compound  space group  system  measured  functional  result
Pd-Zr-Ga compound Pd2ZrGa  Fm-3m  (331) slab  -  DFT-r2SCAN  γ_surf 1.6 J/m²
indium tin selenide In4SnSe8  R3m  (01-15) slab  -  DFT-r2SCAN  γ_surf 0.3 J/m²
CaRuPF  P4/nmm  -  -  DFT-r2SCAN  crystallographic density D_x 5.02 g/cm3; energy above the convex hull of competing phases -6 meV per atom; E_coh 5.40 eV per atom; density of states at the Fermi energy 0.27 per eV per atom
palladium molybdenum selenide Pd15MoSe32  P-1  -  -  DFT-r2SCAN  crystallographic density D_x 7.00 g/cm3; energy above the convex hull of competing phases 54 meV per atom; E_coh 3.38 eV per atom; density of states at the Fermi energy 0.17 per eV per atom
InNbO3  Fd-3m  -  -  DFT-r2SCAN  formation energy per atom -2.3 eV per atom
strontium titanium vanadium oxide Sr3TiVO7  I4mm  -  -  r2SCAN+U (on a learned potential's structures, which DFT didn't relax again where its forces were small, with any size correction from that potential's own relaxations)  diffusion barrier of interstitial copper along the most favourable path 0.079 eV
cesium tantalum nitride CsTaN2  I-42d  -  CsTaN2 (Fd-3m): band gap 2.2 eV (powder, diffuse reflectance)  DFT-HSE06  theoretical bandgap 3.2 eV
Zr2NbGe2  P4/mbm  -  -  r2SCAN+rVV10  formation energy per atom -0.9 eV per atom
pyrochlore Lu2V2O7  Fd-3m  ion: H, by: interstitial, directions: 3  -  a learned potential (on structures that it relaxed and DFT didn't)  3D migration barrier of interstitial H (machine-learning potential) 0.56 eV
LiRu2B2  Cmmm  (100) surface  -  DFT-r2SCAN  adsorption energy of the undissociated H2O molecule with the r²SCAN meta-GGA -0.94 eV
double perovskite Sr2NiWO6  I4/m  -  Sr2NiWO6 (tetragonal double perovskite, I4/m): density 6.97 g/cm³ (powder, nanostructure, 292 K, X-ray density, nanocrystalline, 49 nm crystallites, XRD Rietveld refinement)  DFT-r2SCAN  crystallographic density D_x 6.99 g/cm3; energy above the convex hull of competing phases -28 meV per atom
SrTiGeO5  P21/c  -  -  r2SCAN+rVV10  crystallographic density D_x 4.73 g/cm3; energy above the convex hull of competing phases 3 meV per atom; E_coh 6.06 eV per atom